Calculated properties

- bismuth ruthenium iron oxide Bi₂RuFeO₆ (R3, #146), -3% strain applied along the [0001] axis: DFT-PBE electronic DOS in a window of about ±0.2 eV centered on the Fermi energy 0.647 states/eV per atom, spin polarization ratio near the Fermi energy 36.66 %, maximum local spin moment 3.494 μ_B, strain energy 2.544 meV atom⁻¹, σ (uniaxial, tension positive) -1.855 GPa
- Ga₂Al₃P₃As₂ (Cm, #8), biaxial ε∥ = -1.5%, (100) plane: PBE0@PBE calculated minimum vertical band gap 3.084 eV
- zinc-blende indium antimonide (F4̄3m, #216), biaxial ε∥ = +1%, (111) plane: DFT-HSE06 (remark: doubtful: the gap is so narrow that the bands may be crossed or inverted) calculated minimum vertical band gap 0.057 eV; vs observed: unstrained InSb (F-43m): band gap 0.16 eV
- WO2Br2 (Pmma): rev-vdW-DF2 (remark: doubtful) conduction-band effective mass 0.38 m_e
- Ga₄Se₃S (P3m1, #156): r²SCAN+D4 volume per atom 24 A^3/atom
- NaLi2VF8 (Cmcm): DFT-r2SCAN magnetic moment per atom 0.0 μB/atom
- Ru3Ga (I4/mmm), on the lattice of Mn3Ga: DFT-PBEsol electronic DOS in a window of about ±0.2 eV centered on the Fermi energy 1.169 states/eV per atom, mean Fermi speed 3.369 10⁵ m/s
- Sc5Al3N8 (P-6m2): MACE-MPA-0 (machine-learned potential) volume per atom 12 A^3/atom
- magnesium zinc sulfide Mg₅ZnS₆ (C2/m, #12): HSE06@PBE calculated minimum vertical band gap 3.257 eV
- Ag2HgI4 (I-4): PBE0@PBE calculated minimum vertical band gap 2.918 eV; vs observed: Ag2HgI4 (I-4): band gap 2.45 eV (nanostructure, diffuse reflectance)
- CsCl-type CaHg (Pm-3m): DFT-PBE formation energy per atom -0.6 eV atom⁻¹; vs observed: formation enthalpy -114 kJ/mol (298 K, Knudsen effusion mass spectrometry)
- niobium vanadium nitride Nb₂VN₃ (P6̄m2, #187), at 4 GPa: DFT (LDA) (V − V0)/V0 -1.103 %
- C49 TiSi2 (Cmcm), -1% uniaxial strain along [010]: DFT-PBE volume per atom 14 A^3/atom; vs observed: unstrained TiSi2 (Fddd): volume 14.14 Å³/atom (diffraction)
- Rb2Co2As2O7 (Imm2): PBE+U a-axis length 5.652 Å, b lattice parameter 9.613 Å, c-axis lattice parameter 9.395 Å
- SnGe₂Si₃N₈ (C2, #5): PET-OMat-S (machine-learned potential) GH 104.9 GPa, VRH-averaged elastic modulus E 268.0 GPa, νH 0.277, Vickers hardness HV from an empirical formula 15.84 GPa, longitudinal sound speed in the polycrystalline material 8.384 km/s, vt (polycrystal) 4.655 km/s
- magnesium iron oxide MgFeO₂ (P4/mmm, #123): DFT-PBEsol electronic DOS in a window of about ±0.2 eV centered on the Fermi energy 0.436 states/eV per atom, mean Fermi speed 3.998 10⁵ m/s, spin polarization ratio near the Fermi energy -57.96 %, maximum local spin moment 2.271 μ_B
- barium zirconium sulfide Ba₂ZrS₄ (I4/mmm, #139), biaxial ε∥ = -1%, (001) plane: DFT (LDA) lowest q = 0 optical phonon frequency ν_opt (minus sign if imaginary) -89.99 cm^-1
- K2WO4 (C2/m), +0.8% biaxial strain in the (001) plane: DFT-PBEsol a-axis length 12.42 Å, b lattice parameter 6.149 Å, c-axis lattice parameter 7.517 Å, crystallographic density Dx 4.210 g cm⁻³, average nearest-neighbor distance ⟨dNN⟩ 2.033 Å, shortest O–X distance (X in the first shell) 1.785 Å; vs observed: K2WO4 (C2/m): a = 12.39, b = 6.105, c = 7.56 Å (crystal structure determination, on the paper's own axes); unstrained K2WO4 (monoclinic, C2/m): density 4.208 g/cm³
- PbZnS2 (R-3m): PET-MAD-S 1.6 (machine-learned potential) second-order elastic constant C44 29.51 GPa
- rock-salt titanium nitride, biaxial ε∥ = -1.5%, (001) plane: GFN1-xTB (tight binding) lowest q = 0 optical phonon frequency ν_opt (minus sign if imaginary) 247.2 cm^-1
- HfZr2TiSe8 (I-42m): DFT-HSE06 (remark: doubtful: the step to a band edge, which was taken from another method's bands, may not hold here) calculated minimum vertical band gap 0.972 eV
- calcium phosphide Ca₃P₄ (Fdd2, #43): PET-OMAD-S+D3(BJ) (machine-learned potential) formation energy per atom -1.1 eV atom⁻¹
- gold indium oxide AuInO₂ (P3m1, #156): DFT-r2SCAN (remark: doubtful: it includes the strain energy of another functional's geometry) formation energy per atom -0.6 eV atom⁻¹
- SnMoS3Se (P3m1), at 6 GPa: r²SCAN+rVV10 calculated energy gap 0.0 eV